DFT results

PBE gives a neutral Si vacancy (site 5 of 5) in SnSi5C6 (space group P3m1) (36-atom cell, from the pure elements) an E_f of 7.00 eV.
PBE predicts that a (11-20)-oriented surface of CGe₃ (space group No. 160) (5.5 Å thick film) has a total density of states (TDOS) at EF of 0.514 states/eV per atom.
HSE06+D3(BJ) gives Ag₄Br₃Cl (space group No. 215) a computed electronic band gap of 2.49 eV.
Experimentally, the (111) surface of Cu2O (Pn-3m) has an ionisation energy of 5.78 eV ((111) face, 90 K, 6 eV laser photoemission). PBEsol gives a (111)-oriented surface of cuprite red copper oxide (4.9 Å thick film) an IP of 5.25 eV.
optB88-vdW predicts that a neutral Mg-on-Zn antisite (next to 1 S and 3 Se) in Mg₂S₃SeZn₂ (space group No. 156) (32-site supercell, all Δμ = 0 relative to the elemental phases) (remark: doubtful: it includes the strain energy of another functional's geometry) has an E_f of -1.26 eV.
RPBE gives a (110)-oriented surface of Mn-Zn-Pd compound MnZnPd₂ (space group No. 47) (4.5 Å thick film) (remark: doubtful: it includes the strain energy of another functional's geometry) a surface energy of 1.20 J/m2.
PBE predicts that Sc₂AlGaN₄ (scandium aluminum gallium nitride) (space group No. 8) has a mh* (harmonic average over directions) of 0.424 m₀, a VRH shear modulus G of 122.8 GPa, an isotropic Young's modulus in the Voigt–Reuss–Hill (VRH) scheme of 305.3 GPa, a Γ-point frequency of the computational cell's topmost phonon branch of 669.6 cm^-1, a mixing energy relative to ScAlN₂ and ScGaN₂ in the C2/m structure of 2.990 meV atom⁻¹ and a Hill-averaged Poisson ratio of 0.243.
PW91 gives the (001) surface of rock-salt ZrN (space group Fm-3m) (18.2 Å film) a density of states within about 0.2 eV of the Fermi energy of 0.308 states/eV per atom.
PBE gives a slab cut parallel to the (100) plane of zirconium trialuminide (approx. thickness 8 Å, Co instead of the outermost Al) a density of states within about 0.2 eV of the Fermi energy of 1.037 states/eV per atom, a spin polarisation of the electronic states near the Fermi level of -4.08 % and a largest single-site spin moment (m_max) of 0.925 Bohr magnetons.
LDA+U gives a substitutional Mg impurity at the Li site in Li₂CdMn₃O₈ (lithium cadmium manganese oxide) (space group No. 166) (1 out of 4) a net magnetic moment of the simulation cell (spin only) of 19 Bohr magnetons and a largest single-site spin moment (m_max) of 3.136 Bohr magnetons.
rev-vdW-DF2 gives Ge₂SSe₃Sn₂ (space group No. 6) an average volume per atom of 24.7 A^3/atom.
PBEsol gives the (110) surface of gamma-TiAl (space group P4/mmm) (12.0 Å film) a surface energy of 1.81 J/m2.
Measurements on LiTaO3 (R3c) find a C44 of 96.8 GPa (single crystal, 298 K), a Poisson's ratio of 0.207 (trigonal, 298 K, Hill average of measured adiabatic single-crystal elastic constants), a longitudinal speed of sound of 6.19 km/s, a transverse speed of sound of 3.6 km/s and a Debye temperature of 452 K (diffraction, tantalum-rich crystal, X-ray Debye-Waller factor). PBE gives ferroelectric lithium metatantalate (space group No. 161) an elastic modulus C44 of 85.73 GPa, a Hill-averaged Poisson ratio of 0.221, a speed of sound (longitudinal, polycrystalline) of 5.714 km s⁻¹, a transverse sound velocity vt of the polycrystalline aggregate of 3.419 km s⁻¹ and a Debye characteristic temperature from elastic data of 508.9 K.
PBEsol gives a (010)-oriented surface of Cd₃SSe₂ (space group No. 44) (12.7 Å thick film) an IP of 5.78 eV.
When TiO2 (rutile, P42/mnm) is measured, the mean surface energy is 2.2 J/m² (calorimetry). LDA predicts that a (001)-oriented surface of bronze-phase titanium(IV) oxide (6.3 Å thick film) (remark: doubtful: it includes the strain energy of another functional's geometry) has a surface energy of 0.86 J/m2.
PW91 gives a (11-20)-oriented surface of CsCd₄P₃ (cesium cadmium phosphide) (space group No. 166) (10.9 Å thick film) an IP of 3.97 eV.
PBE gives Al₄As₃Sb (space group No. 215) a mh* (harmonic average over directions) of 0.190 m₀ and a mixing energy relative to AlAs and AlSb in the F-43m structure of 27.11 meV atom⁻¹.
PBEsol predicts that a neutral Li-on-Mg antisite (site 7 of 7) in LiMg14Sn (space group Amm2) (32-atom cell) has a density of states within about 0.4 eV of the Fermi energy of 0.390 states/eV per atom.
PBE gives the (010) surface of Ga2AlAs2Sb (space group Cm) (6.3 Å film) an average nearest-neighbor distance ⟨dNN⟩ of 2.516 Å, a distance between the top and bottom atomic planes of the slab of 4.858 Å and a minimum nearest-neighbour distance of 2.454 Å.
r2SCAN predicts that a substitutional Ba impurity at the Na site in monoclinic caustic soda (with 12.5% barium) has an average nearest-neighbor distance at the 11-coordinate dopant site of 2.896 Å and a relative change in volume per atom of 42.68 %.
r2SCAN predicts that a substitutional Hg impurity at the In site in chalcopyrite copper indium selenide (space group No. 122) (1 out of 8) has a ΔE_sub of 1.25 eV.
As measured, HfTiO4 (orthorhombic, Pbcn) has an optical gap of 3.42 eV (nanostructure, nanocrystalline sputtered film, allowed indirect transition, optical transmission). LDA+U gives a neutral O self-interstitial in hafnium titanate (space group No. 26) (supercell size: 24 atoms) a computed maximum bandgap in the neighbourhood of the Fermi energy of 3.162 eV and a computed HOMO-LUMO energy gap ΔEHL of 3.162 eV.
In experiments on Ta2PdS6 (C2/m), the band gap is 0.82 eV (nanostructure, 3 layers). LDA gives a sheet of Ta2PdS6 (space group C2/m) (2 layers) a computed electronic band gap of 0.00 eV.
PBE gives HfTiSi₂ (hafnium titanium silicide) (space group No. 26) a lattice parameter a of 3.725 Å, a unit cell dimension b of 5.149 Å, a c-axis lattice parameter of 6.758 Å, a ρ of 7.238 g/cc, an average nearest-neighbor distance ⟨dNN⟩ of 2.542 Å and a minimum nearest-neighbour distance of 2.437 Å.